Calculated properties

## InF3 (R-3c)
r2SCAN results
remark: doubtful: the pseudopotential, basis or grid may have caused an error
a: 5.246 Å
cell length c: 14.71 Å
density ρ: 4.885 g/cm^3
experimental value: a = 5.41, c = 14.377 Å (diffraction), density = 4.39 g/cm³ (hexagonal, 298 K)

## Hf2CrNi (P4/mmm)
vdW-DF-C09 results
magnetization M: 0.28 μB per atom